When RbZnInAs2 (No. 12) is calculated with r2SCAN meta-GGA, the lattice constant a is 13.77 Å, the lattice constant b is 4.301 Å and the lattice constant c is 9.983 Å.
When TiPdZnAl (No. 216) is calculated with SCAN+rVV10, the density of states within about 0.4 eV of the Fermi level is 0.512 states/eV per atom.
We ran r2SCAN meta-GGA on the (10-10) surface of ZrOsAs (P-62m) (17.0 Å film) and found that its surface energy is 2.10 J/m2.
We ran DFT (PBEsol) on a (11-20)-oriented AgCu3Al2 surface (No. 156) (8.2 Å thick film) and found that its surface energy is 1.33 J/m2.
When a (110)-oriented MoCr4 surface (No. 87) (9.1 Å thick film) is calculated with MACE-MPA-0 (machine-learned potential), the surface energy is 3.42 J/m2.
When potassium at the rubidium position in Cs$_3$RbCu$_2$As$_2$ (Pm) (1 out of 4) is calculated with r2SCAN meta-GGA, the lattice constant a is 6.377 Å, the lattice constant b is 6.382 Å, the lattice constant c is 7.170 Å, the mean distance from the doped site to its 12 nearest neighbours is 3.798 Å and the change in volume per atom is -0.526 %.
When As substituting for O (site 1 of 2) in Cu4O3 (I41/amd) (1 in 12) is calculated with r2SCAN meta-GGA, the lattice constant a is 5.952 Å, the lattice constant c is 9.957 Å, the mean distance from the doped site to its 4 nearest neighbours is 2.187 Å and the change in volume per atom is 6.368 %.
We ran MS1 on a slab model of the (010) surface of YPd6Zn5 (~12 Å thick ({110} of the parent tetragonal lattice)) and found that its work function is 4.33 eV.
We ran DFT (PBEsol) on a (010)-oriented Ca6Zn5Ga surface (No. 65) (22.9 Å thick film) and found that its surface energy is 0.75 J/m2.
When Ba5GaSi2 (No. 69) is calculated with HSE06 hybrid DFT, the density of states within about 0.4 eV of the Fermi level is 0.705 states/eV per atom.
We ran HSE06 hybrid DFT on a (10-11)-oriented Ba2SeH2 surface (No. 164) (17.3 Å thick film) and found that its distance between the film's outermost nuclei is 16.42 Å and its shortest distance between two atoms is 2.472 Å.
When GdB2 (No. 191) is calculated with DFT-LDA, the magnetic moment is 2.47 μB/atom.
When LaPt3B (No. 99) is calculated with SevenNet-0 (machine-learned potential), the elastic constant C44 is 28.09 GPa and the Poisson's ratio (Hill average) is 0.399.
We ran r2SCAN meta-GGA on a (010)-oriented Hf2Se3 surface (No. 11) (5.5 Å thick film) and found that its surface energy is 0.82 J/m2.
When a 2D sheet of Ca2CdI6 (No. 12) (layer number N = 1) is calculated with r²SCAN+D3(BJ), the cleavage energy is 0.17 J/m2.
We ran HSE06 hybrid DFT on TaO2 (No. 88) and found that its calculated band gap is 1.12 eV. In the lab, TaO2 (P42/mnm) shows a band gap of 0.3 eV (film, spectroscopic ellipsometry).
When a neutral In vacancy in InCoSb (F-43m) (24-atom cell) is calculated with r2SCAN meta-GGA, the mean outward shift of the defect site's first shell of neighbours is 0.070 Å and the largest shift of a host atom is 0.092 Å.
We ran HSE06 hybrid DFT on a (010)-oriented Cd3SSe2 surface (No. 9) (19.1 Å thick film) and found that its electron affinity is 4.36 eV.
We ran TM on the Va_Zr[0] defect in LiZrRhPb (No. 216) (32-atom supercell, elemental reference states) (remark: doubtful: the cell isn't fully relaxed) and found that its formation energy is 2.44 eV.
We ran rev-vdW-DF2 on MnPtSe2S2 (P2/m) (remark: not the ground state; doubtful: the cell and its end members may not have kept one structure) and found that its energy of mixing from MnPtSe4 and MnPtS4 in the P2/m structure is 4.960 meV/atom.
When the In_As[0] defect (site 3 of 6) in In6GaNAs6 (No. 8) (42-atom supercell, elemental reference states) is calculated with DFT-LDA (remark: doubtful: it includes the strain energy of another functional's geometry), the formation energy is 1.93 eV.
When a (311)-oriented L12 Pt3In surface (4.8 Å thick film) is calculated with HSE06 hybrid DFT, the calculated band gap is 0.00 eV. When bulk Pt3In (Cu3Au type, Pm-3m) is measured, the band gap is 0 eV (a metal, no gap).
When a (111)-oriented YbPb3 surface (No. 221) (5.6 Å thick film) is calculated with DFT (PBEsol), the surface energy is 0.58 J/m2.
We ran MACE-MPA-0 (machine-learned potential) on FeIr4Zn (No. 123) (remark: not the ground state) and found that its lowest optical phonon at the zone centre (negative if imaginary) is 51.24 cm⁻¹.